DFT results

GGA-PBEsol predicts that HgTe (F-43m) (at 2 GPa) (remark: without LO-TO splitting) has an ω$_{max}$(Γ) of 121 cm⁻¹. Experimentally, HgTe (zinc blende, F-43m) has a highest zone-centre phonon of 116 cm⁻¹ (film, 1.5 K, resonant Raman scattering).
HSE06 hybrid DFT gives L12 TaRh$_{3}$ ([001] axis strained uniaxially by +1.2%) (remark: without LO-TO splitting) an ω$_{max}$(Γ) of 242 cm⁻¹.